First-principles data

Experiment gives K2SiF6 (Fm-3m) an optical gap of 9.6 eV (powder, 7.3 K, exciton peak in synchrotron VUV luminescence excitation spectrum). an optimally tuned hybrid predicts that K2SiF6 in P-3m1 has a calculated band gap Eg of 13.5 eV. r2SCAN meta-GGA predicts that GdYN2 in R-3m (remark: the magnetic order is undecided) has a total magnetic moment per atom of 1.8 μ_B/atom. HSE06 hybrid DFT predicts that Th3Pt3As4 in Imm2 has a calculated band gap Eg of 0.0 eV. r2SCAN meta-GGA gives potassium tetrafluoroscandate (KScF4) in P2/c a density ρ of 2.64 g/cm³ and a cohesive energy of 5.24 eV/atom. r²SCAN+rVV10 predicts that K35F39 in I4/mmm has a calculated band gap Eg of 1.8 eV. r2SCAN meta-GGA predicts that Pr2ScNbAs2 in P-4m2 (remark: 4f moments left out; the magnetic order is undecided) has a max. atomic moment of 0.20 Bohr magnetons, a magnetization of 0.10 T, a magnitude of the spin polarisation of the Fermi-level density of states of 11 % and an energy advantage of parallel spin alignment over the best alternative arrangement of 2 meV per magnetic atom. DFT (PBE) predicts that chalcopyrite manganese silicon phosphide has a max. atomic moment of 3.50 Bohr magnetons, a magnetization of 0.00 T and an energy advantage of parallel spin alignment over the best alternative arrangement of -341 meV per magnetic atom. r²SCAN+rVV10 gives BaBiTeS2 in C2 a volume of 30 Å³/atom. HSE06, on r²SCAN+rVV10's cells gives Cs2KTlBr6 in Fm-3m a pressure coefficient of the HSE06 band gap of 115.6 meV per GPa. r2SCAN meta-GGA predicts that KCuF4 in C2/m has a density ρ of 3.44 g/cm³ and a cohesive energy of 3.58 eV/atom. r2SCAN meta-GGA predicts that Pt2TiGa in P6_3/mmc has a calculated band gap Eg of 0.0 eV. r2SCAN meta-GGA gives YAg2Si2 in I4/mmm an E_form of -0.4 eV/atom.